Crystal, Space group, System, experiment, Theory, Remark, Result
Li2 P1 Rb1, R-3m, -, -, PBEsol, -, bulk modulus K 23 GPa
Al1 Bi1 F6, R-3, -, -, SevenNet-l3i5 (machine-learned potential), -, GH 21.35 GPa; Hill-averaged Young's modulus 41.09 GPa; C11 36.83 GPa; C12 -17.19 GPa; C13 11.56 GPa; C33 56.04 GPa
K2 Na2 S1 Se1, P4mm, -, -, r2SCAN+rVV10, -, ΔEf -1.09 eV per atom
Ba3 La1, P4/mmm, -, -, PBEsol, -, average vF 2.938 10⁵ m/s; GH 7.59 GPa; Hill-averaged Young's modulus 18.81 GPa; C11 19.82 GPa; C12 7.62 GPa; C13 10.37 GPa
Ba1 O3 Zr1, Cmmm, -, "Ba1 O3 Zr1 (cubic perovskite, Pm-3m): smallest direct gap = 4.86 eV (UV-visible transmittance)", HSE06, -, theoretical lowest direct bandgap 4.881 eV
Al4 Bi2 In1 P3, R3m, -, -, PBEsol, -, bulk modulus K 58 GPa
Ge4 Si1 Sn3, Cm, +3% uniaxial strain along [001], -, r2SCAN, -, density of states N(E) averaged over approximately EF ± 0.2 eV 0.082 states/eV per atom; strain-induced change in total energy 6.565 meV atom⁻¹; longitudinal stress in uniaxial tension (+) or compression (−) 2.601 GPa
Ga1 Pt6 Sb1, Fm-3m, -, -, SG4, -, density of states N(E) averaged over approximately EF ± 0.2 eV 0.428 states/eV per atom; GH 66.37 GPa; Hill-averaged Young's modulus 182.4 GPa; C11 308.9 GPa; C12 208.2 GPa; C44 79.84 GPa
Al1 Ca1 Rh1, P-62m, -, -, PET-MAD-S 1.6 (machine-learned potential), -, V/N 18.9 Å³ per atom
Cu1 Ni1, P-6m2, -, -, r2SCAN, -, (ρλ)_ab 5.692 10⁻¹⁶ Ω m²; product of resistivity and electron mean free path along the c direction 10.28 10⁻¹⁶ Ω m²
HfZrTi2Si2, Cm, -, -, optB88-vdW, -, theoretical energy gap 0.00 eV
Ag, -, +0.75% biaxial strain in the (110) plane, unstrained Ag (Fm-3m): plasma energy = 9.2 eV (Drude plasma energy), r2SCAN+D4, -, "density of states N(E) averaged over approximately EF ± 0.2 eV 0.256 states/eV per atom; average vF 14.75 10⁵ m/s; Drude ħω_p (rms average over x, y and z) 9.353 eV; (ρλ)_avg over directions 8.488 10⁻¹⁶ Ω m²; strain-induced change in total energy 0.813 meV atom⁻¹; mean in-plane stress σ∥ (positive = tensile) 1.200 GPa"
AgPN2, I-42d, at 16 GPa, -, PBEsol, without LO-TO splitting, highest Γ-point phonon frequency 1132 1/cm
Al1 Cu1 Nb1, P4/nmm, -, -, MACE-MPA-0 (machine-learned potential), -, GH 31.86 GPa; Hill-averaged Young's modulus 87.71 GPa; C11 138.9 GPa; C12 127.1 GPa; C13 77.59 GPa; C33 224.4 GPa
3R-MoTe2, R3m, -, MoTe2 (phase not stated): band gap = 1.0 eV (layer-type structure), B3LYP, -, theoretical energy gap 1.71 eV
Ti5Pd, Cmmm, +3% uniaxial strain along [100], -, MEAM (force field), -, V/N 16.8 Å³ per atom
Al5 As3 P2, R3m, -, -, r2SCAN+rVV10, -, directional harmonic mean hole mass ⟨1/mh*⟩⁻¹ 0.317 m0
B3 Os2, P63/mmc, -, -, PBEsol, -, ΔEf -0.27 eV per atom
Nb2Ru, P4/mmm, -, -, GAM, -, ΔEf -0.19 eV per atom
1T-PdSe2, -, +2.25% shear strain between [0001] and [1-100], -, PET-OMat-S (machine-learned potential), -, strain-induced change in total energy 0.245 meV atom⁻¹; shearing stress 0.271 GPa
Br1 In1 O4 Sb2, P4/mmm, -, -, HSE06, -, ΔEf -1.32 eV per atom
BaCu2Te2, I4/mmm, -, -, TM, doubtful: the gap is so narrow that the bands may be crossed or inverted, theoretical lowest direct bandgap 0.023 eV
Nb1 Os3, Pm-3m, -, -, HSE06, -, V/N 14.7 Å³ per atom
Ag1 Pt1, Pm-3m, -, -, AM05, without LO-TO splitting, highest Γ-point phonon frequency 184 1/cm
Ag2 Ba3 Mg1, P4/mmm, -, -, HSE06, -, V/N 37.7 Å³ per atom
Ag1 Cd1 Cu1 S2 Se2 Sn1, P1, -, -, PET-OMat-S (machine-learned potential), -, V/N 25.1 Å³ per atom
Al1 Pd1 Rh1 Zn1, P4mm, "+3% uniaxial strain along [110], other dimensions held", -, SOGGA, -, density of states N(E) averaged over approximately EF ± 0.2 eV 0.296 states/eV per atom; average vF 6.077 10⁵ m/s; strain-induced change in total energy 11.22 meV atom⁻¹; longitudinal stress in uniaxial tension (+) or compression (−) 8.877 GPa
Cd1 Mg2 O4 Zn1, P-4m2, -0.5% uniaxial strain along [001], -, r2SCAN, -, static relative permittivity 7.5
Cs1 H1 O1, Cmc21, +1.5% biaxial strain in the (001) plane, -, G0W0+BSE, -, Eb (lowest direct exciton) 0.690 eV; 589 nm refractive index with excitonic contributions included 1.768
Pt2 Se3 Te1, P3m1, at 1 GPa, -, r2SCAN+D3(BJ), -, volume change -2.550 %
C1 Cl1 O2 Pb1, C2/m, -1% biaxial strain in the (010) plane, -, vdW-DF-C09, -, strain-induced change in total energy 1.164 meV atom⁻¹; mean in-plane stress σ∥ (positive = tensile) -1.182 GPa
Mg5 S1 Se4, Immm, +2.4% uniaxial strain along [010], -, r2SCAN, -, strain-induced change in total energy 3.569 meV atom⁻¹; longitudinal stress in uniaxial tension (+) or compression (−) 2.346 GPa